PBE+D3 run on MnBr2 (space group P-3m1, trigonal) (remark: D3 may have made this false) finished: lattice constant a = 3.805 Å, lattice constant c = 6.215 Å; vs experiment: a = 3.869 Å (CdI2 type)
OFR2 run on rock-salt TmAs (space group Fm-3m, cubic) (remark: 4f levels left out) finished: calculated band gap = 0.00 eV
AM05 run on orthorhombic Ag8SiS6 (remark: it relaxed far from the starting structure) finished: lattice constant a = 14.836 Å, lattice constant b = 7.440 Å, lattice constant c = 10.430 Å; vs experiment: a = 15.024, b = 7.428, c = 10.533 Å (diffraction, on the paper's own axes)
PET-OMat (a learned potential that was trained on PBE), at its own relaxed structure and not DFT's run on Heusler Ni2ZrAl finished: volume = 14.3 Å³/atom
BEEF-vdW run on orthorhombic NdGaO3 finished: energy of formation = -2.63 eV/atom
PBE run on ErFeO3 (space group Pnma, orthorhombic) finished: lattice constant a = 5.629 Å, lattice constant b = 7.614 Å, lattice constant c = 5.239 Å; vs experiment: a = 5.593, b = 7.602, c = 5.269 Å (295 K, powder XRD, on the paper's own axes)
PBE run on KVO3 (space group Pbcm, orthorhombic) finished: electronic permittivity = 3.16
r2SCAN, corrected for spin-orbit coupling run on D022 TaPd3 (space group I4/mmm, tetragonal) finished: energy of formation = -0.48 eV/atom; vs experiment: formation enthalpy -144.4 kJ/mol (direct synthesis calorimetry at 1473 K)
HSEsol run on NaInSe2 (space group R-3m) finished: calculated least direct gap = 2.12 eV
RPBE run on cubic perovskite KMnF3 finished: lattice constant a = 4.336 Å; vs experiment: a = 4.19 Å (perovskite, cubic or pseudocubic perovskite cell)
PBE0 run on GdScS3 (space group Pnma, orthorhombic) finished: lattice constant a = 7.040 Å, lattice constant b = 9.520 Å, lattice constant c = 6.421 Å; vs experiment: a = 7.036, b = 9.457, c = 6.383 Å (diffraction, on the paper's own axes)
r2SCANh run on chalcopyrite CdGeAs2 finished: energy of formation = -0.16 eV/atom; vs experiment: formation enthalpy -64.8 kJ/mol